DFT results

With LDA, we obtain for Al4N2PSb in Pm (+1.5% uniaxial strain along [001]) a volume per atom of 15.8 Å³ per atom.

Calculations on SrSnHgO2Br2 in Cm with r2SCAN yield a volume per atom of 23.1 Å³ per atom.

With TM, we obtain for Bi2O2Te in I4/mmm (+3% uniaxial strain along [001]) a volume per atom of 20.3 Å³ per atom.

Calculations on CaCuTeF in P4/nmm (-0.75% biaxial strain in the (001) plane) with HSE06 yield a volume per atom of 19.0 Å³ per atom.

With r2SCAN, we obtain for RbLiCaSe2 in I-4m2 a volume per atom of 30.9 Å³ per atom.

With GFN1-xTB (tight binding), we obtain for InAl3P4 in Amm2 a volume per atom of 22.7 Å³ per atom.

With HSE06, we obtain for TlCdRhCl6 in P312 (-1% biaxial strain in the (10-10) plane) a volume per atom of 29.0 Å³ per atom.

Calculations on CdPb5Se6 in C2/m with MACE-MPA-0 (machine-learned potential) yield a volume per atom of 29.1 Å³ per atom.

Calculations on Hf3NbN4 in P-6m2 with PBEsol yield a volume per atom of 11.2 Å³ per atom.

With PBEsol+D3, we obtain for cesium nitrite in Amm2 a volume per atom of 19.5 Å³ per atom.

With rMS-RPBEl, we obtain for ZnPd2In in P4/mmm a volume per atom of 15.8 Å³ per atom.

With PBEsol, we obtain for NbCo2Si2 in I4/mmm a volume per atom of 12.5 Å³ per atom.

With PBEsol, we obtain for rock-salt lead selenide (+2.4% biaxial strain in the (110) plane) a volume per atom of 29.3 Å³ per atom. In the lab, unstrained PbSe (Fm-3m) shows a volume of 28.71 Å³/atom (diffraction).

Calculations on PtAgCu6 in P4/mmm with EAM (force field) yield a volume per atom of 12.7 Å³ per atom.

With PET-OMAD-S (machine-learned potential), we obtain for HfSi5Mo2Ru4 in I4/mmm a volume per atom of 13.4 Å³ per atom.

Calculations on ZrTa2C in Cmmm (+2% biaxial strain in the (001) plane) with PET-OMat-S (machine-learned potential) yield a volume per atom of 16.9 Å³ per atom.